First-principles data

According to PET-OMat-S (machine-learned potential), MgCd3Te4 (space group Amm2) has a volume per atom of 36 Å³ per atom.
At the PET-OMat-S (machine-learned potential) level, CoCu3Al6 (space group P3m1) shows a volume per atom of 14 Å³ per atom.
According to r²SCAN, Au2NiSn (space group R3m) has a volume per atom of 18 Å³ per atom.
At the Stillinger-Weber (force field) level, Hg2Cd4S3Se3 (space group P3m1) (pressure: 3 GPa) shows a volume per atom of 25 Å³ per atom.
According to mBEEF, Mo2TaV3C4 (space group P-3m1) has a volume per atom of 11 Å³ per atom.
At the r²SCAN+D3(BJ) level, C9H4BrN3S2 (space group P2_1/c) shows a volume per atom of 13 Å³ per atom. In the lab, C9H4BrN3S2 (P21/c) shows a volume of 13.59 Å³/atom (293 K, diffraction).
At the BEEF-vdW level, C34H28N4 (space group C2/m) (pressure: 3 GPa) shows a volume per atom of 9 Å³ per atom. Experimentally, C34H28N4 (C2/m) at ambient pressure has a volume of 10.25 Å³/atom (296 K, diffraction).
At the PBEsol level, MnFeCo6 (space group Pmmm) (remark: doubtful) shows a volume per atom of 10 Å³ per atom.
According to PBEsol, In5N2Sb3 (space group Immm) (remark: doubtful: the cells may differ in a second way, such as a distortion that only some of them made, so their differences needn't come from the stated change) has a volume per atom of 22 Å³ per atom.
At the rVV10 level, C10H12N2O4 (space group P-1) shows a volume per atom of 9 Å³ per atom. As measured, it has a volume of 9.23 Å³/atom (294 K, diffraction).
At the r²SCAN level, La6InSn2 (space group P-62m) shows a volume per atom of 34 Å³ per atom.
According to r²SCAN, KHSO3 (space group P-1) has a volume per atom of 13 Å³ per atom.
At the SevenNet-0 (machine-learned potential) level, YNi4B (space group P6/mmm) (pressure: 7.5 GPa) shows a volume per atom of 12 Å³ per atom.
At the HSE06+D3(BJ) level, 6R-tantalum(IV) selenide (pressure: 3 GPa) shows a volume per atom of 19 Å³ per atom. Experimentally, TaSe2 (P63/mmc) at ambient pressure has a volume of 21.58 Å³/atom (diffraction).
According to r²SCAN+D3(BJ), epsilon-Ti2N (space group P42/mnm) (-1.5% uniaxial strain along [001]) has a volume per atom of 12 Å³ per atom. When unstrained Ti2N (P42/mnm) is measured, the volume is 12.37 Å³/atom (diffraction).
At the PBEsol level, Ir2GaB (space group Cmcm) shows a volume per atom of 12 Å³ per atom.